DFT results

PBEsol predicts that Al4Cu2NiRh (Immm, no. 71) has a formation energy of -0.6 eV/atom.
OFR2 gives Co2MnAl4 (I4mm) (remark: not the ground state; doubtful) a theoretical band gap of 0.0 eV.
PBEsol gives CsPrCdSe3 (Cmcm) (-3% biaxial strain in the (001) plane, other dimensions held) (remark: doubtful) an energy relative to the unstrained cell of 10.67 meV/atom.
Experiment gives Li (Fm-3m) a volume of 21.35 Å³/atom (diffraction). WC predicts that fcc Li has a volume of 21 Å³/atom.
TPSS gives AlMg2Pd (P63/mmc, no. 194) a formation energy of -0.5 eV/atom.
r²SCAN gives BeRuSi (I4mm) a formation energy of -0.6 eV/atom.
In experiments on unstrained AlC2Cr2Ti (P63/mmc), the density is 5.04 g/cm³ (ceramic). In experiments on unstrained AlC2Cr2Ti (P63/mmc), a = 2.926, c = 17.867 Å (295 K, powder X-ray diffraction). PBEsol predicts that AlC2Cr2Ti (P63/mmc, no. 194) (-1% uniaxial strain along [0001]) has a lattice constant a of 2.891 Å, a lattice constant c of 17.50 Å, a density of 5.318 g/cm³, a mean distance to the nearest neighbour of 2.092 Å, a shortest distance from C to its first shell of neighbours of 1.943 Å and a longest distance from C to its first shell of neighbours of 2.125 Å.
PBEsol predicts that F6Fr2Hf (P-3m1, no. 164) has an electron effective mass of 0.41 m_e.
LDA predicts that Ag3Ga2Ni3 (Pmmm, no. 47) has a theoretical band gap of 0.0 eV.
MACE-MPA-0 (machine-learned potential) gives Al3FeIr2 (P4/mmm, no. 123) a lowest optical phonon at the zone centre (negative if imaginary) of 90.11 cm⁻¹.
HSE06+D3 gives MoCl6 (P-31m) (at 1 GPa) a theoretical smallest direct gap of 1.890 eV.
vdW-DF-cx gives In2PdRh (Fm-3m, no. 225) (remark: doubtful: it includes the strain energy of another functional's geometry) a formation energy of -0.5 eV/atom.
HSE06 predicts that C12H12F12 (P-1) has a theoretical band gap of 8.1 eV.
PET-MAD-S 1.6+D3(BJ) (machine-learned potential) gives C5H3At2N (Fmm2, no. 42) (remark: without LO-TO splitting) a highest zone-center phonon of 3182 cm-1.
non-SCC DFTB+LJ (tight binding) predicts that C4H9N (P21/c) (+4.5% shear strain between [100] and [010]) (remark: doubtful: the cell may not be fully relaxed) has a theoretical smallest direct gap of 13.64 eV.
MACE-MPA-0 (machine-learned potential) predicts that AgCuNi8Sn2 (P3m1, no. 156) has a volume of 13 Å³/atom.
PBEsol predicts that MnNiSn (P63/mmc, no. 194) (on the lattice of MnNiGe) has a density of states within about 0.2 eV of the Fermi level of 0.600 states/eV per atom, a spin polarisation near the Fermi level of -17.28 %, a largest spin moment on one atom of 2.395 μB, a magnetocrystalline anisotropy (positive for an easy axis) of 0.058 meV/atom, a magnetocrystalline anisotropy per volume (positive for an easy axis) of 0.781 MJ/m³ and an orbital moment of the most magnetic element of 0.019 μB.
MS-B86bl predicts that Ta2Co2Al (P4/mbm) (-1.5% biaxial strain in the (001) plane) has a volume of 14 Å³/atom.
r2SCAN+D3(BJ) gives MoReS4 (P-3m1, no. 164) (at 1.5 GPa) a volume of 17 Å³/atom.
SevenNet-l3i5 (machine-learned potential) predicts that Ir3Ge (Pm-3m) (remark: without LO-TO splitting) has a highest zone-center phonon of 140 cm-1.
vdW-DF2 predicts that La4NbSe2S (Fmmm) (on the lattice of La4SbSe2S) has a density of states within about 0.4 eV of the Fermi level of 1.094 states/eV per atom.
PBEsol gives Bi4S7Sn (Cm, no. 8) a volume of 25 Å³/atom.
r²SCAN gives Rh21PdPt2 (Immm) a formation energy of 0.0 eV/atom.
PBEsol gives NiAs-type TeZr a bulk modulus of 105 GPa.
rVV10 predicts that PdS2Se4V2 (C2/m, no. 12) has a density of states within about 0.2 eV of the Fermi level of 0.294 states/eV per atom.
PET-MAD-S 1.6 (machine-learned potential) predicts that As2Bi2Hf3Ti (P-3m1, no. 164) (P-3m1 order with 50% unlike pairs) has a bulk modulus of 104 GPa.
PET-MAD-S 1.6 (machine-learned potential) gives Ba2BiO6Sc (P4/mmm, no. 123) (P4/mmm order with 67% unlike pairs) a volume of 15 Å³/atom.
HSE06 gives Ba2InO4 (I4/mmm) (remark: without LO-TO splitting) a highest zone-center phonon of 598 cm-1.
r²SCAN predicts that PdO2F (C2221) (on the lattice of NiO2F) has an elastic Debye temperature of 392.2 K.
PBEsol gives ClIPSbSr4 (P-1, no. 2) (P-1 order) a formation energy of -1.5 eV/atom.
r²SCAN predicts that AgBiCuK4Sb (Cm, no. 8) (+1% uniaxial strain along [001]) has a lattice constant a of 8.140 Å, a lattice constant b of 10.60 Å, a lattice constant c of 6.360 Å, a density of 3.989 g/cm³, a mean distance to the nearest neighbour of 3.072 Å and a shortest distance from Ag to its first shell of neighbours of 2.690 Å.
r²SCAN gives Ag6CuNi3Ru6 (Fmm2, no. 42) a lattice constant a of 8.595 Å, a lattice constant b of 10.58 Å, a lattice constant c of 10.02 Å, a density of 10.89 g/cm³, a mean distance to the nearest neighbour of 2.606 Å and a shortest distance from Cu to its first shell of neighbours of 2.643 Å.